Calculated properties

- CuPt-ordered GaAlAs2 (R3m): r²SCAN volume 22.8 Å3/atom
- trigonal TaGeSi (P3212): r²SCAN volume 15.2 Å3/atom
- monoclinic LiNi2H3P4O14 (Cc): r2SCAN+U volume 10.8 Å3/atom
- monoclinic Zn3SeS2 (Cc): r2SCANh volume 20.6 Å3/atom
- hexagonal Mg14AlBi (P-6m2): r²SCAN volume 22.5 Å3/atom
- CaNi5 (P6/mmm): r2SCAN+rVV10 volume 13.2 Å3/atom
- monoclinic TaAs2 (C2/m): r²SCAN volume 18.1 Å3/atom
- monoclinic Sr3AsP (P21/c): r²SCAN volume 32.0 Å3/atom
- orthorhombic Sc4Sb3Te (Cmmm): r²SCAN volume 25.4 Å3/atom
- tetragonal Li3PdH2 (P4/mmm): r²SCAN volume 11.6 Å3/atom
- KCuO2 (Cmcm): r2SCAN+U volume 17.3 Å3/atom [experimental value: volume 17.33 Å³/atom (diffraction)]
- Tl6TeO6 (R-3): r2SCAN+U volume 19.5 Å3/atom [experimental value: volume 19.02 Å³/atom (diffraction)]